Simulation summary

Crystal & Symmetry & System & Method & Remark & Result & lab value \\
\hline
η-carbide Mn$_{3}$W$_{3}$C & - & - & r2SCAN & - & enthalpy of formation 0.01 eV/atom & - \\
NbMnB & P-62m & - & r2SCAN & - & ρ 7.97 g/cm^3; signed distance to the hull of all other phases (positive above) 69 meV atom⁻¹; atomization energy per atom 5.78 eV/atom; DOS(E$_{F}$) 0.40 per eV per atom & - \\
Ir2FeGa & Fm-3m & (331) surface & r2SCAN & - & specific surface energy 2.14 J/m^2 & - \\
RbSc$_{3}$In$_{3}$NO$_{2}$F$_{20}$ & P$\bar{1}$, No. 2 & - & r2SCAN & - & bulk modulus 19 GPa & - \\
MgVSiO4 & Imma & - & r2SCAN+U & - & ρ 4.10 g/cm^3; signed distance to the hull of all other phases (positive above) 32 meV atom⁻¹ & - \\
AgAsS & Pnma & (100) surface & r2SCAN+rVV10 & - & VBM depth below vacuum 4.73 eV & - \\
ZnO (zinc oxide) & F$\bar{4}$3m, No. 216 & - & r2SCAN & - & enthalpy of formation -1.62 eV/atom & ZnO (hexagonal, P63mc): formation enthalpy -350.5 kJ/mol, or -1.816 eV/atom (298 K) \\
CoZnO$_{2}$ & P3m1, No. 156 & - & r2SCAN+U & - & ρ 5.46 g/cm^3; signed distance to the hull of all other phases (positive above) 3 meV atom⁻¹ & - \\
Li6O2(O2) & C2 & - & r2SCAN & - & magnetization M 0.00 μ_B/atom & - \\
ZnKC$_{13}$NF$_{4}$ & P1, No. 1 & non-spin-polarized & r2SCAN+rVV10 & - & shear modulus G 55.8 GPa; E 137 GPa & - \\
Ta$_{3}$TiO$_{6}$ & R$\bar{3}$, No. 148 & - & r2SCAN+U+rVV10 & - & shear modulus G 83 GPa; E 216 GPa & - \\
Cs6Ti7Te14 & R-3 & - & r2SCAN & the magnetic order is undecided & magnetization M 0.22 μ_B/atom & - \\
Bi$_{3}$Co & P2$_{1}$/c, No. 14 & - & r2SCAN+DMFT at 600 K with a fixed double counting, paramagnetic & - & paramagnetic DMFT band gap 0.0 eV; mass enhancement m*/m from DFT+DMFT 1.22; γ per formula unit (DMFT) 6.3 mJ/(mol K²); largest DMFT instantaneous on-site magnetic moment (z component) 1.38 Bohr magnetons; maximum single-axis long-lived local moment of the paramagnetic phase from DMFT 0.15 Bohr magnetons & Bi3Co (Pnma): band gap 0 eV (a metal, no gap) \\
Ca$_{3}$As$_{2}$ (calcium arsenide) & P$\bar{3}$m1, No. 164 & - & r2SCAN+rVV10 & - & ρ 3.21 g/cm^3; atomization energy per atom 3.91 eV/atom & Ca3As2 (phase not stated): density 3.03 g/cm³ \\
Te$_{4}$S$_{2}$O$_{6}$ & P$\bar{1}$, No. 2 & - & r2SCAN+rVV10 & - & magnetization M 0.00 μ_B/atom & - \\
Co$_{3}$NbP$_{2}$ & Amm2, No. 38 & - & r2SCAN+rVV10 & - & enthalpy of formation -0.71 eV/atom & - \\